Computed values

tetragonal HgInAlTe4 (space group I-4)
functional: r2SCAN
atomic volume: 34.4 Å³/atom

orthorhombic CsAuUSe3 (space group Cmcm)
functional: r²SCAN+rVV10
atomic volume: 29.6 Å³/atom

triclinic Lu2U3O10 (space group P-1)
functional: r2SCAN
atomic volume: 12.7 Å³/atom

tetragonal La2PdSe4 (space group I4/mmm)
functional: r²SCAN+rVV10
atomic volume: 26.7 Å³/atom

rhombohedral Ac3SbTe3 (space group R3c)
functional: r²SCAN+rVV10
atomic volume: 35.4 Å³/atom

orthorhombic CuGe4P3 (space group Pmm2)
functional: r2SCAN
atomic volume: 20.0 Å³/atom

monoclinic KBiO2 (space group C2/c)
functional: r²SCAN+rVV10
atomic volume: 18.4 Å³/atom
measured: volume = 18.92 Å³/atom (diffraction)

rhombohedral Mn2PtReF12 (space group R-3)
functional: r²SCAN+U
atomic volume: 13.6 Å³/atom

tetragonal GdYbAl6 (space group I4mm)
functional: r2SCAN
atomic volume: 19.3 Å³/atom

rhombohedral ordered Hf0.2Ti0.8P (space group R-3m)
functional: r2SCAN
atomic volume: 16.0 Å³/atom

hexagonal EuMgAs2 (space group P6_3/mmc)
functional: r2SCAN
atomic volume: 24.0 Å³/atom

LiMgPdCu (space group P4/nmm)
functional: PBEsol
atomic volume: 13.8 Å³/atom

monoclinic Li3In (space group C2/m)
functional: PBE
atomic volume: 18.6 Å³/atom

orthorhombic RbMnBr3 (space group Cmcm)
functional: r²SCAN+U
atomic volume: 30.2 Å³/atom
measured: RbMnBr3 (P63/mmc): volume = 31.55 Å³/atom (diffraction)

hexagonal UAu2 (space group P6/mmm)
functional: r2SCAN
atomic volume: 20.9 Å³/atom
measured: volume = 20.31 Å³/atom (diffraction)

rhombohedral Ag2BiSbSe4 (space group R-3m)
functional: r²SCAN+rVV10
atomic volume: 23.9 Å³/atom